First-principles data

r2SCAN meta-GGA gives ordered Sn₀.₂₅Si₀.₇₅ (space group P3m1) ((0001)-plane biaxial strain: -0.8%) a volume of 23.1 Å³ per atom.
GGA-PBEsol gives NbCo₂Cu (space group P4/mmm) a volume of 12.2 Å³ per atom.
GGA-PBEsol gives Pb₂SnS₃ (space group I4/mmm) a volume of 25.0 Å³ per atom.
GGA-PBEsol gives CuAu-I Al₀.₅Ga₀.₅As a volume of 22.8 Å³ per atom.
GGA-PBEsol predicts that Nb3Ag (space group Pm-3m) has a volume of 17.3 Å³ per atom.
RPBE+D3 gives In₂GaAs₃ (space group P3̄m1) a volume of 22.2 Å³ per atom.
Measurements on LiO (P63/mmc) find a volume of 8.47 Å³/atom (diffraction). PET-MAD-S 1.6+D3(BJ) (machine-learned potential) predicts that hexagonal LiO has a volume of 7.7 Å³ per atom.
rigid-ion Morse (force field) predicts that MgZnO2 (space group P-4m2) (-1% biaxial strain in the (100) plane) has a volume of 11.8 Å³ per atom.
r2SCAN meta-GGA predicts that Ba2GeO4 (space group I4/mmm) has a volume of 14.9 Å³ per atom.
PET-OMAD-S (machine-learned potential) predicts that ordered Mg₀.₅Hg₀.₅S (space group P4̄m2) has a volume of 23.8 Å³ per atom.
In the lab, GeSe (Pnma) shows a volume of 22.91 Å³/atom (diffraction). GGA-PBEsol gives rhombohedral GeSe a volume of 21.9 Å³ per atom.
As measured, MgSiO3 (R-3) has a volume of 8.75 Å³/atom (diffraction). DFT-LDA gives akimotoite (MgSiO3) (space group R-3) a volume of 8.6 Å³ per atom.